Simulation summary

At the r2SCAN+rVV10 level, SnZn₃Co₄ (I4/mmm, No. 139) (fixed Rh₄Zn₃Sn cell) shows a D(E) averaged from about 0.2 eV below to about 0.2 eV above E_F of 0.605 states/eV per atom.

At the r²SCAN level, N-Nb₂O₅ ((001)-plane biaxial strain: -2.4%) (remark: doubtful: the cell isn't fully relaxed) shows a strain energy per atom of 20.23 meV/atom and a mean in-plane stress σ_∥ (positive = tensile) of -9.532 GPa.

Measurements on C20H14S2 (P21/c) find a volume of 10.11 Å³/atom (93 K, diffraction). At the HSE06+D3 level, C₂₀H₁₄S₂ (P2₁/c, No. 14) shows a mean atomic volume of 10 Å³/atom.

At the GGA-PBEsol level, Zn₂Cd₃Te₅ (Cm, No. 8) ((100)-plane biaxial strain: +0.8%) shows a mean atomic volume of 32 Å³/atom.